Calculated properties

* BaPb3S6Zn2 in C2/m: DFT-r2SCAN cell volume per atom 25.5 Å³/atom
* O6SrTa2 in C2/m: DFT (LDA) cell volume per atom 14.0 Å³/atom; vs expt.: O6SrTa2 (Pnma): volume = 13.12 Å³/atom (diffraction)